Computed values

Within r²SCAN+D3(BJ), 2H-WSe2 [P63/mmc] is found to have an εs of 12.0. In the lab, it shows a static permittivity of 9 (along c).

LiF [Fm-3m] (+0.5% uniaxial strain along [001]) was studied in PBE, where its εs equals 10.4. When unstrained LiF (Fm-3m) is measured, the static permittivity is 9.27 (298 K, static field).

Within PBE, ordered CdS₀.₇₅Se₀.₂₅ [P3m1] (-1% isotropic strain within the (0001) plane) (remark: doubtful) is found to have an εs of 10.4.

Within PBE+D3(BJ), orthorhombic silicon(IV) sulfide is found to have an εs of 5.5.

Within PBEsol, A-lanthanum sesquioxide (+1.5% isotropic strain within the (0001) plane) is found to have an εs of 28.4. When unstrained La2O3 (P-3m1) is measured, the static permittivity is 30 (approximate value).

Within PBEsol, CsCaH3 [Pm-3m] (+2% biaxial strain in the (111) plane) is found to have an εs of 9.8.

Within PBE, CaBe₂CS [P3m1] ((0001) in-plane biaxial strain of +3.6%, no out-of-plane cell relaxation) is found to have an εs of 16.7.

neighborite (sodium magnesium trifluoride) was studied in PBEsol, where its εs equals 7.3.

calcite-type InBO3 [R-3c] was studied in PBEsol, where its εs equals 10.1.

Within PBE, TiSiC₂ [P6₃mc] (fixed HfSiC₂ cell) is found to have an εs of 20.6.

Li2ClI [R-3m] (-1.2% biaxial strain in the (10-10) plane) was studied in LDA, where its εs equals 14.6.

YAlN2 [P3m1] was studied in PBEsol, where its εs equals 12.4.

ordered In₀.₂₅Al₀.₇₅N [P3m1] (P = 8 GPa) was studied in PBEsol, where its εs equals 9.4.

Within PBEsol, BaSi₆N₈ [Imm2] is found to have an εs of 11.9.

Li5NCl2 [R-3m] (+1.5% uniaxial strain along [1-100]) was studied in r²SCAN, where its εs equals 10.1.

Within PBEsol, ordered Ge₀.₇₅Si₀.₂₅O₂ [R3̄] (-2.4% isotropic strain within the (0001) plane) is found to have an εs of 19.1.

layered lithium cobalt dioxide was studied in PBE (remark: doubtful), where its εs equals 17.3.

Within PW91, orthorhombic calcium dichloride [Pnnm] is found to have an εs of 7.2. In the lab, it shows a static permittivity of 10.5 (deformed rutile).

Within PBEsol, spinel CdAl2O4 [Fd-3m] (+0.8% uniaxial strain along [001]) is found to have an εs of 9.4.

Within PBEsol, ScInO3 [R-3] (+1% biaxial strain in the (0001) plane, other dimensions held) is found to have an εs of 14.2.

Within PBEsol, LiNbO3-type ZnTiO3 [R3c] is found to have an εs of 36.9. Measurements on ZnTiO3 (R-3) find a static permittivity of 19 (microwave dielectric resonator).

Within PBEsol, ThCN [C2/m] is found to have an εs of 19.8.

vacancy-ordered double perovskite cesium hexachlorotellurate(IV) [Fm3̄m] (ε_[110] = -1.5%, uniaxial) was studied in PBEsol, where its εs equals 7.5.

Within PBE, zinc telluride (ZnTe) (-0.5% isotropic strain within the (001) plane) (remark: doubtful) is found to have an εs of 12.0. Experimentally, unstrained ZnTe (F-43m) has a static permittivity of 10.1 (300 K).

Within PBE+D3(BJ), WMoS2Se2 [P-6m2] (-1% biaxial strain in the (0001) plane) is found to have an εs of 13.3.

alpha-LiFeO2-type lithium indate was studied in PBEsol, where its εs equals 23.1.

Within PBE, K₅RbS₆ [Amm2] (-3% isotropic strain within the (100) plane) is found to have an εs of 5.7.

B₂S₂Te [I4₁md] (P = 1.5 GPa) was studied in PBE, where its εs equals 9.2.

gallium monophosphide (GaP) (+0.8% isotropic strain within the (001) plane) was studied in PBE, where its εs equals 13.1. In the lab, unstrained GaP (zincblende, F-43m) shows a static permittivity of 11.1 (300 K).

scandium(III) nitride (ScN) [F4̄3m] (fixed InN cell) was studied in PBEsol, where its εs equals 14.6. Experimentally, ScN (Fm-3m) has a static permittivity of 29.5 (film, spectroscopic ellipsometry).

rhombohedral potassium metaniobate [R3m] was studied in PBE, where its εs equals 27.6. As measured, KNbO3 (Amm2) has a static permittivity of 700 (293 K, approximate value).

Within PBE+D3(BJ), ordered Hf₀.₅Zr₀.₅Cl₄ [P2] is found to have an εs of 5.9.